DFT results

compound, space group, case, functional, mean atomic volume [Å³/atom], experiment
CdHgSe2 (cadmium mercury selenide), Cm, -, DFT-PBEsol, 28.5, -
TaCo2Ru, P4/mmm, -, SevenNet-0 (machine-learned potential), 13.1, -
SnNa2GeTe4, Fmm2, -, DFT-r2SCAN, 37.2, -
Zn2Mg2S3Te, P3m1, under 2 GPa pressure, SCAN+rVV10, 22.3, -
PbSn3Se4 (lead tin selenide), Cmmm, -, DFT-HSE06, 27.8, -
CsCl-type KH, Pm-3m, (001) in-plane biaxial strain of +1.2%, PBE0, 20.0, unstrained KH (Fm-3m): volume = 23.15 Å³/atom (diffraction)
MgZn3S4 (magnesium zinc sulfide), Pm, -, DFT-r2SCAN, 20.3, -
ZnHgCdMgS4, Pm, -, BEEF-vdW, 24.3, -
GaAgCuBO4, I-4, -, DFT-HSE06, 10.5, -
HfRb2Cl2I4, C2/m, +0.5% uniaxial strain parallel to [100], vdW-DF-cx, 37.2, -
3R-NbSe2, R3m, -, DFT (LDA), 20.4, volume = 21.62 Å³/atom (diffraction)
HfNi2Si2 (hafnium nickel silicide), I4/mmm, -, optB88-vdW, 13.7, -
PbCdSSe, P-6m2, -, rVV10, 25.5, -
V3Fe intermetallic, Pm-3n, (001) in-plane biaxial strain of -1.5%, PET-OMat-S (machine-learned potential), 12.3, -
ZrSrTeO6, P312, -, MACE-MPA-0 (machine-learned potential), 15.6, -
IrGe (iridium germanide), P63/mmc, -, HISS, 15.8, IrGe (Pnma): volume = 15.37 Å³/atom (diffraction)